{"compound": "trigonal PbSi5C6", "space_group": "P31m, #157", "method": "DFT-PBEsol", "mean atomic volume [A^3/atom]": 11.4}
{"compound": "trigonal SiC", "space_group": "P3m1, #156", "method": "DFT-PBEsol", "mean atomic volume [A^3/atom]": 10.7, "measured": "SiC (24-layer polytype, R3m): volume = 10.37 Å³/atom (diffraction)"}
{"compound": "LiNiP2O7", "space_group": "C2", "system": "-0.8% biaxial strain in the (100) plane", "method": "SevenNet-0 (machine-learned potential)", "mean atomic volume [A^3/atom]": 10.9}
{"compound": "monoclinic Zn2AuSbO4", "space_group": "P2/m, #10", "method": "DFT-PBEsol", "mean atomic volume [A^3/atom]": 13.8}
{"compound": "TaNbO5", "space_group": "Pm", "system": "+2% biaxial strain in the (001) plane", "method": "PET-OMat-S (machine-learned potential)", "mean atomic volume [A^3/atom]": 14.7}
{"compound": "rhombohedral NbTaLi2O6", "space_group": "R3, #146", "system": "+0.75% biaxial strain in the (10-10) plane", "method": "MACE-MPA-0 (machine-learned potential)", "mean atomic volume [A^3/atom]": 11.8}
{"compound": "tetragonal Zr2MoSiO8", "space_group": "P-42m, #111", "system": "at 7.5 GPa", "method": "CHGNet 0.3.0 (machine-learned potential)", "mean atomic volume [A^3/atom]": 10.5}
{"compound": "rhombohedral ordered Hg0.5Zn0.5S", "space_group": "R3m, #160", "system": "+1% biaxial strain in the (0001) plane", "method": "Stillinger-Weber (force field)", "mean atomic volume [A^3/atom]": 22.5}
{"compound": "TiN", "system": "+0.75% biaxial strain in the (001) plane", "method": "PBE+D3(BJ)-ATM", "mean atomic volume [A^3/atom]": 9.5, "measured": "unstrained TiN (Fm-3m): volume = 9.51 Å³/atom (diffraction)"}
{"compound": "cubic SnRb8GeS8", "space_group": "F-43m, #216", "system": "+1% uniaxial strain along [001]", "method": "DFT-PBEsol", "mean atomic volume [A^3/atom]": 32.5}
{"compound": "ScGa2AlO6", "space_group": "Cm", "method": "DFT (LDA)", "mean atomic volume [A^3/atom]": 10.4}
{"compound": "orthorhombic Si3GeSn2", "space_group": "Imm2, #44", "system": "-1.5% uniaxial strain along [010]", "method": "DFT-PBEsol", "mean atomic volume [A^3/atom]": 24.6}
{"compound": "tetragonal ZrHfSi2O8", "space_group": "I-4m2, #119", "system": "-1.5% biaxial strain in the (001) plane", "method": "DFT (LDA)", "mean atomic volume [A^3/atom]": 10.4}
{"compound": "L12 Pd3Ti", "space_group": "Pm-3m, #221", "method": "DFT (r2SCAN)", "mean atomic volume [A^3/atom]": 14.8, "measured": "volume = 13.94 Å³/atom (diffraction)"}
{"compound": "rhombohedral perovskite AlBiO3", "system": "-0.75% biaxial strain in the (0001) plane", "method": "DFT (r2SCAN)", "mean atomic volume [A^3/atom]": 11.0}
{"compound": "bismuthinite (Bi2S3)", "space_group": "Pnma", "system": "-1.2% biaxial strain in the (001) plane", "method": "PET-OMat-S+D3(BJ) (machine-learned potential)", "mean atomic volume [A^3/atom]": 23.8, "measured": "unstrained Bi2S3 (Pnma): volume = 25.36 Å³/atom (diffraction)"}
{"compound": "trigonal ZrLa2Ca", "space_group": "P-3m1, #164", "method": "DFT-PBEsol", "mean atomic volume [A^3/atom]": 32.0}
{"compound": "orthorhombic ordered Sn0.5Ge0.5O2", "space_group": "Cmmm, #65", "system": "+1.5% biaxial strain in the (010) plane", "method": "DFT-PBE", "mean atomic volume [A^3/atom]": 11.5}
{"compound": "monoclinic ordered In0.375Al0.625", "space_group": "P2/m, #10", "method": "DFT (r2SCAN)", "remark": "doubtful: the cells may differ in a second way, such as a distortion that only some of them made, so their differences needn't come from the stated change", "mean atomic volume [A^3/atom]": 20.0}
{"compound": "rhombohedral SnMg2SiO6", "space_group": "R3, #146", "system": "+3.6% uniaxial strain along [0001]", "method": "DFT (r2SCAN)", "mean atomic volume [A^3/atom]": 10.2}
{"compound": "rhombohedral AlLiS2", "space_group": "R-3m, #166", "method": "PET-OMat-S (machine-learned potential)", "mean atomic volume [A^3/atom]": 16.0}
{"compound": "MgCd2SnO4", "space_group": "Amm2", "system": "-1% uniaxial strain along [010]", "method": "MACE-MPA-0+D3(BJ) (machine-learned potential)", "remark": "doubtful: it relaxed to a cell whose proportions differ from the given one's by over 8%", "mean atomic volume [A^3/atom]": 14.5}
{"compound": "monoclinic ordered MoS0.25Se1.75", "space_group": "Pm, #6", "method": "r2SCAN+D3(BJ)", "mean atomic volume [A^3/atom]": 20.2}
{"compound": "monoclinic In4NPAs2", "space_group": "Pm, #6", "system": "-1.2% uniaxial strain along [010]", "method": "PET-OMAD-S (machine-learned potential)", "mean atomic volume [A^3/atom]": 23.7}